{"compound": "silver diphosphide (AgP2)", "space_group": "P21/c", "system": "(10-1)-oriented surface, outermost layer Ag, subsurface P, from the bulk band edges", "method": "hybrid DFT (HSE06)", "VBM depth below vacuum [eV]": 4.81}
{"compound": "Co2HfAl", "space_group": "Fm-3m", "system": "(100) surface, ending in half a plane of Co over HfAl", "method": "DFT (r2SCAN)", "electron work function [eV]": 4.21}
{"compound": "hexagonal GST-225 (01-11)", "system": "outermost layer half a plane of Te, subsurface Te and Sb", "method": "r2SCAN+rVV10", "electron work function [eV]": 4.84, "lab value": "Ge2Sb2Te5 (metastable rock salt, Fm-3m): work function = 5.1 eV (film, (111) face, laser photoemission)"}
{"compound": "Hf2Sr3O7 (010)", "space_group": "Ccce", "system": "outermost layer O, subsurface Sr, from the bulk band edges", "method": "DFT (r2SCAN)", "VBM depth below vacuum [eV]": 4.34}